Simulation summary

At the r2SCAN + spin-orbit coupling level, orthorhombic N4WZn3 [Pmn21] shows a r2SCAN gap with SOC of 2.99 eV. Experiment gives it a band gap of 4.0 eV (powder, diffuse reflectance).

According to r2SCAN + spin-orbit coupling, Na2SrV4O12 [P4/nbm] has a r2SCAN gap with SOC of 3.39 eV.

At the r2SCAN + spin-orbit coupling level, GeIr2Se5 [P2/m] shows a r2SCAN gap with SOC of 0.81 eV.

At the r2SCAN + spin-orbit coupling level, orthorhombic Be2O7Si2Sr [Pmn21] shows a r2SCAN gap with SOC of 6.34 eV.